Simulation summary

[DFT (PBEsol)] KNaBeGeCl6 (space group R3), -1% biaxial strain in the (0001) plane: volume per atom = 27.0 Å3/atom
[r2SCAN meta-GGA] CaZnPH (space group No. 186): volume per atom = 16.6 Å3/atom
[OFR2] AgNaIn2Te4 (space group No. 121): volume per atom = 34.9 Å3/atom
[DFT (PBEsol)] Cr3Ge (space group Pm-3n), -0.5% uniaxial strain along [111]: volume per atom = 11.6 Å3/atom
[DFT (PBEsol)] MnRuPt2Ni2 (space group No. 10): volume per atom = 12.8 Å3/atom
[r2SCAN meta-GGA] Ti2TaSn (space group No. 131), -2% biaxial strain in the (001) plane: volume per atom = 17.6 Å3/atom
[BEEF-vdW] CS2 (space group No. 167), at 1 GPa: volume per atom = 27.5 Å3/atom
[DFT (PBEsol)] CaCoAs2 (space group P4/nmm), at 6 GPa: volume per atom = 16.9 Å3/atom
[r2SCAN meta-GGA] Pd12AuSn3 (space group No. 123): volume per atom = 16.0 Å3/atom
[r2SCAN meta-GGA] Ta6CuAu (space group No. 123): volume per atom = 17.2 Å3/atom
[DFT-LDA] CoAg3Cu2 (space group No. 12), spins parallel: volume per atom = 13.5 Å3/atom
[rVV10] C7H8Cl2O4 (space group C2), at 8 GPa: volume per atom = 8.6 Å3/atom [expt.: C7H8Cl2O4 (C2) at ambient pressure: volume = 11.42 Å³/atom (100 K, diffraction)]